Formula, Symmetry, System, experimental value, Functional, Remark, Result
In2Al2PBi3, "Pmm2, #25", "biaxial ε∥ = -2.4%, (010) plane", -, MACE-MPA-0 (machine-learned potential), -, "energy relative to the unstrained cell 7.498 meV/atom; mean in-plane stress, positive in tension -1.558 GPa"
CSi3, "P3m1, #156", -, -, PBEsol, -, volume 14.6 Å³/atom
TiNbVN3, C2/m, -, -, MACE-MPA-0 (machine-learned potential), -, transverse speed of sound in a polycrystal 4.134 km/s; elastic Debye temperature 645.3 K
ZrHf3Ba4S12, "P-1, #2", under uniaxial strain of -2% in the [001] direction, -, PET-OMat-S+D3(BJ) (machine-learned potential), -, "energy relative to the unstrained cell 3.499 meV/atom; uniaxial stress, positive in tension -2.352 GPa"
AgLiAsCl, "Pmmn, #59", -, -, r²SCAN+SOC, doubtful: it includes the strain energy of another functional's geometry, energy of formation -0.74 eV/atom
hexagonal InN, -, "biaxial ε∥ = +1.5%, (0001) plane", "unstrained InN (P63mc): a = 3.533, c = 5.693 Å (300 K); unstrained InN (hexagonal, P63mc): density 6.88 g/cm³ (298 K)", PBE, -, lattice constant a 3.626 Å; lattice constant c 5.712 Å; density 6.576 g/cm³; mean distance to the nearest neighbour 2.194 Å; shortest distance from N to its first shell of neighbours 2.194 Å; longest distance from N to its first shell of neighbours 2.196 Å
Ti2CaBaO6, "P4/mmm, #123", under an applied pressure of 8 GPa, -, PBEsol, -, mean electron mass 0.53 m_e
Mn3O2F4, "Pmn21, #31", -, -, PBE, -, net moment 1.44 μB/atom
SrPbPI, Pmm2, on the lattice of BaPbPI, -, PBE, without LO-TO splitting, top optical phonon 245 cm-1
SnZrSe4, "P-3m1, #164", "biaxial ε∥ = -2%, (0001) plane", -, PBE+D3(BJ), -, computed band gap 0.00 eV
GaTlSSe, "P-6m2, #187", -, -, r²SCAN+rVV10, without LO-TO splitting, top optical phonon 319 cm-1
AlB3Sb4, "P-43m, #215", +2.25% shear deformation between [001] and [110], -, B3PW91, -, computed band gap 0.86 eV
FeBaBO4, "Cccm, #66", -, -, r²SCAN, -, largest spin moment on one atom 3.940 μB
TiWO4, "Cmmm, #65", -, -, PBEsol, -, density of states within about 0.2 eV of the Fermi level 0.583 states/eV per atom
W, Fm-3m, -, -, r²SCAN, doubtful: the cell is unstable against strain in DFT, elastic constant C11 19.33 GPa; elastic constant C12 437.2 GPa; elastic constant C44 -199.9 GPa
Pd3FeB2, "Fmm2, #42", -, -, PBE, not the ground state, density 9.633 g/cm³; mean distance to the nearest neighbour 2.294 Å; lattice constant a 4.726 Å; lattice constant b 7.673 Å; lattice constant c 7.544 Å; mean distance from the Pd site to its 15 nearest neighbours 2.698 Å
MoWO6, P4/mmm, +1.5% biaxial strain in the (001) plane, -, LDA, -, computed band gap 0.00 eV
ordered Ge0.5Sn0.5O2, "Cmmm, #65", -, -, GLLB-SC, -, computed band gap 2.42 eV
Al2RhCo, "P4/mmm, #123", -, -, PET-OMat-S (machine-learned potential), -, elastic constant C44 118.2 GPa
SnC3O8, C2, -, -, HSE06@PBE, -, computed band gap 4.84 eV
VCu2NaF7, "C2/m, #12", -, -, PBE+U, -, largest spin moment on one atom 1.900 μB
InGaMgO4, "Imma, #74", -, -, LDA, doubtful: it includes the strain energy of another functional's geometry, energy of formation -2.30 eV/atom
SnGe3, P3m1, +4.5% shear strain between [1-100] and [11-20], -, PBEsol, -, energy relative to the unstrained cell 5.336 meV/atom; shear stress 1.562 GPa
alpha-GaN, -, -, "highest zone-centre phonon 692 cm⁻¹ (300 K, inelastic x-ray scattering)", PBEsol, without LO-TO splitting, top optical phonon 678 cm-1
In5AlAs6, Cm, +3% uniaxial strain along [100], -, r²SCAN, -, lattice constant a 22.37 Å; lattice constant b 4.262 Å; lattice constant c 7.344 Å; density 5.217 g/cm³; mean distance to the nearest neighbour 2.592 Å; shortest distance from In to its first shell of neighbours 2.619 Å
Al2NP, "P3m1, #156", -, -, PBE, -, energy of formation -0.68 eV/atom
Janus SnSSe, "P3m1, #156", -, -, PBE+D3(BJ), -, energy of formation -0.44 eV/atom
SnPbS2, "Cm, #8", "biaxial ε∥ = -1.5%, (010) plane", unstrained SnPbS2 (Pnma): optical gap 1.05 eV, PBE, -, computed band gap 0.00 eV
ScSbSe2Te, R3m, -, -, PBE+D3(BJ), -, hole mass (harmonic mean over directions) 0.778 m_e; shear modulus (Hill average) 22.35 GPa; Young's modulus (Hill average) 55.95 GPa; elastic constant C11 82.71 GPa; elastic constant C12 26.91 GPa
wurtzite BeS, P63mc, -, -, PET-MAD-S 1.6 (machine-learned potential), -, shear modulus (Hill average) 64.28 GPa; Young's modulus (Hill average) 157.6 GPa; elastic constant C11 190.1 GPa; elastic constant C12 58.54 GPa; elastic constant C13 37.00 GPa; elastic constant C33 217.5 GPa
IrLiCs2C6N6, "Fm-3m, #225", -, volume 19.25 Å³/atom (diffraction), MACE-MPA-0 (machine-learned potential), -, volume 19.8 Å³/atom
Pb3GeSSe2Te, -, "sheet, +0.75% uniaxial strain along a shortest lattice vector", -, HSEsol, -, computed smallest direct gap 1.526 eV